{"compound": "ZrCuAl2", "space_group": "P4/mmm", "method": "LDA", "remark": "without LO-TO splitting", "highest optical phonon frequency at Γ [cm-1]": 356}
{"compound": "tetragonal VRu2Si", "space_group": "P4/mmm", "method": "PET-OMAD-S (machine-learned potential)", "volume per atom [Å³ per atom]": 13}
{"compound": "tetragonal Sr2MnSeO6", "space_group": "I4/m", "method": "PBEsol", "remark": "not the ground state", "magnetization M [Bohr magnetons per atom]": 0.3}
{"compound": "cubic V2MoMn", "space_group": "F-43m", "method": "MACE-MPA-0 (machine-learned potential)", "polycrystalline longitudinal elastic wave velocity vl [km/s]": 6.365, "polycrystalline shear wave velocity [km/s]": 2.965, "Debye temperature (elastic) [K]": 419.7}
{"compound": "LaNiGe", "space_group": "P4/nmm", "method": "r2SCAN+rVV10", "ΔHf [eV/atom]": -0.7}
{"compound": "monoclinic InGaSe2Te", "space_group": "Cm", "system": "-1.5% biaxial strain parallel to (001)", "method": "optPBE-vdW", "volume per atom [Å³ per atom]": 29}
{"compound": "InB3As4", "space_group": "R3m", "system": "at 10 GPa", "method": "HSE12", "density of states within about 0.2 eV of the Fermi energy [states/eV per atom]": 0.124}
{"compound": "Y3ScC2Se2", "space_group": "P3m1", "method": "HSE06", "remark": "doubtful: it includes the strain energy of another functional's geometry", "ΔHf [eV/atom]": -1.4}
{"compound": "TaNi6Ga", "space_group": "P4/mmm", "method": "r2SCAN", "phonon contribution to the basal-plane electrical resistivity at 300 K [μΩ-cm]": 16.34, "c-axis resistivity due to electron-phonon scattering at 300 K [μΩ-cm]": 20.86, "EPC constant λ": 0.080, "electron mean free path λ (300 K) [nm]": 24.95}
{"compound": "Zr2Pd3Si", "space_group": "R-3m", "method": "PBEsol", "density of states within about 0.2 eV of the Fermi energy [states/eV per atom]": 1.377, "Drude ħω_p (rms average over x, y and z) [eV]": 3.109, "ab-plane unscreened plasma frequency [eV]": 3.124, "intraband plasma frequency ωp (E ∥ c) [eV]": 3.078, "directionally averaged resistivity–mean free path product [10⁻¹⁶ Ω m²]": 11.34, "in-plane ρ0 × λ (⊥ c) [10⁻¹⁶ Ω m²]": 11.18}
{"compound": "cubic LiLaPtSn", "space_group": "F-43m", "method": "HSE06", "calculated minimum direct band gap [eV]": 1.456}
{"compound": "B2 RhAl", "system": "+1% axial strain in the [110] direction", "method": "vdW-DF-cx", "lowest zone-center optical phonon frequency (negative if imaginary) [cm-1]": 283.1}
{"compound": "monoclinic Sc5Ru", "space_group": "C2/m", "method": "PET-MAD-S 1.6 (machine-learned potential)", "remark": "without LO-TO splitting", "highest optical phonon frequency at Γ [cm-1]": 276}
{"compound": "monoclinic BaSr2NiO4", "space_group": "C2/c", "system": "at a pressure of 5 GPa", "method": "SOGGA11", "magnetization M [Bohr magnetons per atom]": 0.2}
{"compound": "delafossite CuAlO2", "space_group": "R-3m", "system": "-2% axial strain in the [0001] direction", "method": "PBEsol", "lowest zone-center optical phonon frequency (negative if imaginary) [cm-1]": 149.4, "average κL at 300 K [W/mK]": 59.85, "in-plane (⊥ c) lattice thermal conductivity at 300 K [W/mK]": 54.20, "κL along the c axis at 300 K [W/mK]": 71.17, "mean phonon thermal conductivity κph at 300 K, excluding phonon-isotope scattering [W/mK]": 60.80, "experiment": "unstrained CuAlO2 (delafossite, R-3m): thermal conductivity = 3.5 W/(m K) (298 K)"}
{"compound": "rhombohedral NiSnO3", "space_group": "R-3", "system": "-2.25% axial strain in the [11-20] direction", "method": "rigid-ion Morse (force field)", "volume per atom [Å³ per atom]": 11}
{"compound": "RbKAuAs", "space_group": "P21/m", "system": "-2.25% biaxial strain in the (010) plane, other dimensions held", "method": "MACE-MPA-0 (machine-learned potential)", "strain energy Es [meV atom⁻¹]": 6.217, "average in-plane stress (tensile positive) [GPa]": -1.453}
{"compound": "tetragonal AgMn2InTe4", "space_group": "I-42m", "system": "-1.5% biaxial strain parallel to (001)", "method": "MACE-MPA-0+D3(BJ) (machine-learned potential)", "remark": "without LO-TO splitting", "highest optical phonon frequency at Γ [cm-1]": 188}
{"compound": "monoclinic Mg2PbSe2S", "space_group": "C2/m", "method": "PBE0+SOC", "E_mix (ref. Mg2PbS3 and Mg2PbSe3, both P-3m1) [meV atom⁻¹]": 2.338}
{"compound": "trigonal MgHg2S3", "space_group": "P3m1", "method": "AM05", "remark": "doubtful: the gap is so narrow that the bands may be inverted", "reciprocal of the direction-averaged inverse hole effective mass [m_e]": 0.125}
{"compound": "tetragonal HfTi3P2", "space_group": "I4mm", "method": "r2SCAN+SOC", "volume per atom [Å³ per atom]": 15}
{"compound": "Si6CSn2Ge3", "space_group": "C2", "method": "r2SCAN", "a [Å]": 12.14, "unit-cell parameter b [Å]": 5.497, "c-axis length [Å]": 7.793, "mass per unit volume [g/cm³]": 4.260, "average nearest-neighbor distance [Å]": 2.226, "lattice parameter β (conventional cell) [deg]": 107.7}
{"compound": "cubic Ta2CrCo", "space_group": "Fm-3m", "system": "lattice fixed to that of Ta2CrRu", "method": "LAK", "magnetization M [Bohr magnetons per atom]": 0.3}
{"compound": "CrSi2", "space_group": "Fddd", "method": "HSE06", "volume per atom [Å³ per atom]": 11, "experiment": "CrSi2 (P6422): volume = 12.02 Å³/atom (diffraction)"}